Q: What does DFT-HSE06 give for TiCoSb in P4/nmm (remark: without LO-TO splitting)?
A: The top optical phonon is 280 cm⁻¹.
In experiments on TiCoSb (half-Heusler, F-43m), the highest zone-centre phonon is 264 cm⁻¹ (300 K, Raman spectroscopy).

Task: estimate the MACE-MPA-0 (machine-learned potential) result for NbRu$_2$ in Fd$\bar{3}$m (remark: without LO-TO splitting).
Answer: top optical phonon 263 cm⁻¹

Q: What does optPBE-vdW give for Hg3Pb2Se5 in R3m (remark: without LO-TO splitting)?
A: The top optical phonon is 159 cm⁻¹.

Task: estimate the r2SCAN+D3(BJ) result for pyrite-type GeN$_2$ (+1% (001) biaxial strain) (remark: without LO-TO splitting).
Answer: top optical phonon 980 cm⁻¹

Task: estimate the r2SCAN+D3(BJ) result for Hf4S5Te3 in Pm (remark: without LO-TO splitting).
Answer: top optical phonon 317 cm⁻¹

Q: What does HSE03 give for CaCuPN in P4/nmm (remark: without LO-TO splitting)?
A: The top optical phonon is 989 cm⁻¹.

Q: What does DFT (LDA) give for dinickel germanide (Ni$_2$Ge) in P6$_3$/mmc ((0001) plane strained biaxially by +2%, remaining dimensions unchanged) (remark: without LO-TO splitting)?
A: The top optical phonon is 273 cm⁻¹.

Q: What does DFT-r2SCAN give for Ga$_2$Al$_2$NSb$_3$ in Cm (remark: without LO-TO splitting)?
A: The top optical phonon is 528 cm⁻¹.

Q: What does DFT-PBEsol give for CdBr$_3$ in C2 (remark: without LO-TO splitting)?
A: The top optical phonon is 201 cm⁻¹.

Q: What does PET-OMat-S (machine-learned potential) give for WV3N4 in P3m1 (remark: without LO-TO splitting)?
A: The top optical phonon is 711 cm⁻¹.

Task: estimate the DFT-PBEsol result for PtGe4S2Se3 in R3m (remark: without LO-TO splitting).
Answer: top optical phonon 239 cm⁻¹

Task: estimate the DFT-r2SCAN result for Zn4SeS3Cl4 in P1 (remark: without LO-TO splitting).
Answer: top optical phonon 477 cm⁻¹

Q: What does rigid-ion Morse (force field) give for rocksalt barium oxide (remark: without LO-TO splitting)?
A: The top optical phonon is 273 cm⁻¹.
In experiments on it, the highest zone-centre phonon is 146 cm⁻¹ (infrared TO mode).

Q: What does DFT-PBEsol give for Ga2SiSe in I-42d (-1% biaxial strain in the (100) plane) (remark: without LO-TO splitting)?
A: The top optical phonon is 405 cm⁻¹.

Q: What does DFT-PBEsol give for Y$_2$C$_3$N$_6$ in C2/m (-3% (001) biaxial strain) (remark: without LO-TO splitting)?
A: The top optical phonon is 2102 cm⁻¹.

Task: estimate the DFT (LDA) result for ruthenium(IV) oxide (RuO$_2$) in P4$_2$/mnm (remark: without LO-TO splitting).
Answer: top optical phonon 740 cm⁻¹
Measurements on it find a highest zone-centre phonon of 716 cm⁻¹ (rutile, single crystal, B2g, highest of Raman-active modes only, Raman scattering).

Task: estimate the DFT-r2SCAN result for delafossite AgAlO2 in R-3m (at 6 GPa) (remark: without LO-TO splitting).
Answer: top optical phonon 741 cm⁻¹
Measurements on AgAlO2 (3-layer polytype, R-3m) at ambient pressure find a highest zone-centre phonon of 711 cm⁻¹ (powder, Raman).

Q: What does DFT-HSE06 give for LiFeF4 in I-4 (remark: without LO-TO splitting)?
A: The top optical phonon is 640 cm⁻¹.

Task: estimate the r2SCAN+rVV10 result for HfZrNbTe$_6$ in P3m1 (-0.8% (0001) biaxial strain) (remark: without LO-TO splitting).
Answer: top optical phonon 242 cm⁻¹

Q: What does DFT (LDA) give for Al$_4$NSb$_3$ in I$\bar{4}$2m ([110] axis strained uniaxially by +4.5%) (remark: without LO-TO splitting)?
A: The top optical phonon is 559 cm⁻¹.

Q: What does AM05 give for PbMgSnTe$_3$ in Imm2 (remark: without LO-TO splitting)?
A: The top optical phonon is 190 cm⁻¹.

Q: What does DFT-PBEsol give for cesium hexachloroplumbate(IV) (Cs$_2$PbCl$_6$) in P$\bar{3}$m1 (remark: without LO-TO splitting)?
A: The top optical phonon is 260 cm⁻¹.

Q: What does DFT-r2SCAN give for ordered Si$_{0.1}$Ge$_{0.9}$ in R3m (remark: without LO-TO splitting)?
A: The top optical phonon is 397 cm⁻¹.

Q: What does PET-OMat-S (machine-learned potential) give for NbTa3Si2 in Fmm2 (remark: without LO-TO splitting)?
A: The top optical phonon is 416 cm⁻¹.

Task: estimate the SevenNet-0 (machine-learned potential) result for FePtNi$_{10}$ in C2/m ([010] axis strained uniaxially by -2.4%) (remark: without LO-TO splitting).
Answer: top optical phonon 298 cm⁻¹

Q: What does PET-OMat-S+D3(BJ) (machine-learned potential) give for La$_4$N$_2$O$_3$ in C2/m (remark: without LO-TO splitting)?
A: The top optical phonon is 578 cm⁻¹.

Task: estimate the PET-OMat-S (machine-learned potential) result for CuInSn in F-43m (remark: without LO-TO splitting).
Answer: top optical phonon 133 cm⁻¹

Task: estimate the MACE-MPA-0 (machine-learned potential) result for ordered ZnS$_{0.5}$Se$_{0.5}$ in I$\bar{4}$2d (+1% (110) biaxial strain) (remark: without LO-TO splitting).
Answer: top optical phonon 279 cm⁻¹

Task: estimate the HSEsol result for B33 NiTi in Cmcm (-1% (001) biaxial strain) (remark: without LO-TO splitting).
Answer: top optical phonon 275 cm⁻¹

Q: What does DFT-HSE06 give for LaYCN2O2 in P3m1 (at 5 GPa) (remark: without LO-TO splitting)?
A: The top optical phonon is 2180 cm⁻¹.

Task: estimate the SevenNet-0 (machine-learned potential) result for ScIr$_2$Ga$_4$ in R$\bar{3}$m (remark: without LO-TO splitting).
Answer: top optical phonon 226 cm⁻¹

Q: What does DFT-r2SCAN give for V$_3$Ir$_5$ in Amm2 (remark: without LO-TO splitting)?
A: The top optical phonon is 284 cm⁻¹.